DFT results

TlI-type silver(I) chloride (No. 63) by DFT (PBEsol) => E$_{form}$ -0.40 eV/atom; vs experiment: AgCl (NaCl type, Fm-3m): formation enthalpy = -126 kJ/mol, or -0.653 eV/atom
FeSc$_{3}$C$_{4}$ (No. 71) by DFT-LDA => V/N 10.5 Å³/atom; vs experiment: volume = 11.16 Å³/atom (293 K, diffraction)
ordered Hf$_{0.75}$Zr$_{0.25}$S$_{2}$ (No. 111) by DFT (PBE) => V/N 20.5 Å³/atom
CaH$_{2}$O$_{2}$, freestanding sheet by r2SCAN meta-GGA => hole conductivity effective mass (directional harmonic mean) 1.352 m_e
TaSbO$_{5}$ (No. 6), uniaxial [010] strain of +1.2% by DFT (PBE) => V/N 14.3 Å³/atom
Hf4Se5Te3 (Cm), Cm order with 54% unlike pairs by RPBE (remark: doubtful: it includes the strain energy of another functional's geometry) => E$_{form}$ -1.07 eV/atom
PdNi (No. 164), uniaxial [11$\bar{2}$0] strain of -0.5% by EAM (force field) => elastic strain energy 0.154 meV/atom, uniaxial stress σ (positive in tension) -0.758 GPa
ordered GaTe$_{0.25}$Se$_{0.5}$S$_{0.25}$ (No. 160), biaxially strained by -1.2% in the (0001) plane by CHGNet 0.3.0+D3(BJ) (machine-learned potential) => elastic strain energy 1.867 meV/atom, mean biaxial stress (tension positive) -0.986 GPa